{"formula": "Ti₂NbMoAl₁₂", "sg": "Pmmm", "xc": "GGA-PBEsol", "cell parameter a [angstrom]": 3.803, "b-axis length [angstrom]": 7.604, "c-axis lattice parameter [angstrom]": 8.511}
{"formula": "B3C6PN2", "sg": "P1", "case": "S substituting for N (site 2 of 2), 1 in 8", "xc": "GGA-PBE", "theoretical maximum bandgap in the neighbourhood of the Fermi energy [eV]": 1.525, "theoretical energy of the lowest unoccupied state relative to the highest occupied state [eV]": 0.000}
{"formula": "HfSnO₄", "sg": "Cmmm", "case": "neutral V_Hf center, 24 atoms/cell", "xc": "GGA-PBEsol", "net spin magnetic moment per cell [μB]": 3.937, "maximum spin magnetic moment on a single atom [μB]": 0.595}
{"formula": "InGaSb₂", "sg": "P3m1", "xc": "GGA-PBE", "remark": "doubtful", "polycrystalline shear modulus in the Voigt-Reuss-Hill approximation [GPa]": 22.43, "VRH Young's modulus [GPa]": 56.58, "stiffness matrix element C11 [GPa]": 71.33, "stiffness matrix element C12 [GPa]": 26.03, "stiffness matrix element C13 [GPa]": 18.51, "stiffness matrix element C33 [GPa]": 86.98}
{"formula": "Bi₂O₂Se(101) surface", "sg": "I4/mmm", "case": "7.4 Å thin film", "xc": "DFT-LDA", "remark": "doubtful: it includes the strain energy of another functional's geometry", "surface energy per unit area [J/m^2]": 0.60}
{"formula": "In₃AlP₄(112̄0) surface", "sg": "P3m1", "case": "10.2 Å thin film", "xc": "RPBE", "electron affinity χ [eV]": 3.54}
{"formula": "Mg₂Zn₃O₅", "sg": "R3m", "case": "neutral V_Zn center (site 2 of 3), 30 atoms/cell", "xc": "GGA-PBE", "remark": "doubtful: the moment doesn't fit the electron count, so bands are partly filled on this k-mesh", "net spin magnetic moment per cell [μB]": 1.867, "maximum spin magnetic moment on a single atom [μB]": 0.340}
{"formula": "Sb₂SeTe₂", "sg": "R3m", "xc": "HSE06@PBE", "theoretical smallest direct gap [eV]": 0.242, "experiment": "Sb2SeTe2 (alloy, R-3m): band gap 0.24 eV (300 K, infrared transmission)"}
{"formula": "Pd5Cu2", "sg": "C2/m", "xc": "GGA-PBEsol", "theoretical bandgap energy [eV]": 0.00}
{"formula": "WMoN₂(112̄0) surface", "sg": "P3m1", "case": "5.8 Å thin film", "xc": "PET-OMAD-S (machine-learned potential)", "surface energy per unit area [J/m^2]": 1.59}
{"formula": "CaGa2", "sg": "P63/mmc", "xc": "DFT-LDA", "average volume per atom [Å^3/atom]": 19.6}
{"formula": "Ca3WO6", "sg": "P21/c", "case": "Cl substituting for O (site 3 of 3), 8.33% Cl", "xc": "r²SCAN+rVV10", "net spin magnetic moment per cell [μB]": 1, "maximum spin magnetic moment on a single atom [μB]": 0.678}
{"formula": "ThSi2-type BaGe2", "sg": "I41/amd", "case": "(110) surface, 10.0 Å film", "xc": "PW91", "DOS within ~0.2 eV of EF [states/eV per atom]": 0.408}
{"formula": "B1 NbC(001) surface", "case": "8.9 Å thin film", "xc": "GGA-PBE", "remark": "doubtful: it includes the strain energy of another functional's geometry", "surface energy per unit area [J/m^2]": 1.41, "experiment": "NbC (Fm-3m): mean surface energy 2.35 J/m²"}
{"formula": "RuCoSi2", "case": "(001) film, about 9 Å thick", "xc": "GGA-PBEsol", "DOS within ~0.2 eV of EF [states/eV per atom]": 0.475}
{"formula": "WMoC", "sg": "R3m", "case": "(11-20) surface, 4.5 Å film", "xc": "GGA-PBE", "theoretical bandgap energy [eV]": 0.00}